Simulation summary

crystal; symmetry; system; method; remark; result; expt.
O6Si2Sn; C222, orthorhombic; at 10 GPa; PBE; -; "lattice constant a 5.224 Å; lattice constant b 7.800 Å; lattice constant c 6.150 Å; density 3.590 g/cm³; mean distance to the nearest neighbour 1.641 Å; shortest distance from Sn to its first shell of neighbours 1.935 Å"; -
Ge2S5SbSc; -; two-dimensional structure, -1% uniaxial strain along a shortest lattice vector; HSE06; -; theoretical band gap 1.20 eV; -
Al4IKO6; P6/mmm, hexagonal; -; PBEsol; without LO-TO splitting; highest zone-center phonon frequency 1070 cm-1; -
GeSe2; Ibam, orthorhombic; -; PBE+D3(BJ); -; volume 28.1 Å³/atom; -
cubic perovskite CdCl3Rb; -; -; PW91; -; theoretical smallest direct gap 2.303 eV; -
MoS2; -; two-dimensional structure, on the lattice of MoSe2; HSE06@PBE; -; ionization energy 5.89 eV; -
pyrite-type PdS2; -; -; PBE; -; volume 17.6 Å³/atom; PdS2 (Pbca): volume = 18.99 Å³/atom (diffraction)
TaMoCuAl5; P4/mmm; -1% biaxial strain in the (001) plane; r2SCAN; -; volume 14.7 Å³/atom; -